{"compound": "Cu2V2O7", "space_group": "Fdd2", "method": "r2SCAN+U", "largest atomic moment [μB]": 0.71, "magnetisation [T]": 0.00, "lead of parallel spins over the best other order [meV per magnetic atom]": -3, "observed": "ordered moment = 0.84 μB (for Cu, 5 K, neutron powder diffraction)"}
{"compound": "MnMgCaP2", "space_group": "P3m1", "method": "r2SCAN", "largest atomic moment [μB]": 4.05, "magnetisation [T]": 0.00, "lead of parallel spins over the best other order [meV per magnetic atom]": -144}
{"compound": "YCoB2O6", "space_group": "C2", "method": "r2SCAN+U", "largest atomic moment [μB]": 3.07, "magnetisation [T]": 0.00, "lead of parallel spins over the best other order [meV per magnetic atom]": -30}
{"compound": "perovskite IrSrO3", "method": "r2SCAN", "largest atomic moment [μB]": 0.46, "magnetisation [T]": 0.19, "size of the spin polarisation at Fermi level [%]": 87, "lead of parallel spins over the best other order [meV per magnetic atom]": 18}
{"compound": "Al2FeGe", "space_group": "I4mm", "method": "r2SCAN", "largest atomic moment [μB]": 2.02, "magnetisation [T]": 0.00, "size of the spin polarisation at Fermi level [%]": 0.00, "lead of parallel spins over the best other order [meV per magnetic atom]": -75}
{"compound": "Mo2Mg4O9", "space_group": "C2/c", "method": "r2SCAN+U", "largest atomic moment [μB]": 0.49, "magnetisation [T]": 0.15, "lead of parallel spins over the best other order [meV per magnetic atom]": 1}
{"compound": "MnV3O6", "space_group": "P1", "method": "r2SCAN+U", "largest atomic moment [μB]": 4.07, "magnetisation [T]": 0.00, "lead of parallel spins over the best other order [meV per magnetic atom]": -15}
{"compound": "ZrNiN2", "space_group": "I4_1/amd", "method": "r2SCAN", "largest atomic moment [μB]": 1.42, "magnetisation [T]": 0.00, "lead of parallel spins over the best other order [meV per magnetic atom]": -223.5}
{"compound": "FeHfNS2", "space_group": "P3m1", "method": "r2SCAN+rVV10", "largest atomic moment [μB]": 3.67, "magnetisation [T]": 0.18, "size of the spin polarisation at Fermi level [%]": 75}
{"compound": "Al2Fe6C", "space_group": "Fm-3m", "method": "PBEsol", "largest atomic moment [μB]": 1.52, "magnetisation [T]": 1.17, "size of the spin polarisation at Fermi level [%]": 38}
{"compound": "Cr7Ge", "space_group": "C2/m", "method": "r2SCAN", "largest atomic moment [μB]": 2.76}
{"compound": "Fe2MgSr", "space_group": "Immm", "method": "r2SCAN", "remark": "the magnetic order is undecided", "largest atomic moment [μB]": 2.93, "magnetisation [T]": 0.61, "size of the spin polarisation at Fermi level [%]": 22, "lead of parallel spins over the best other order [meV per magnetic atom]": 0.0}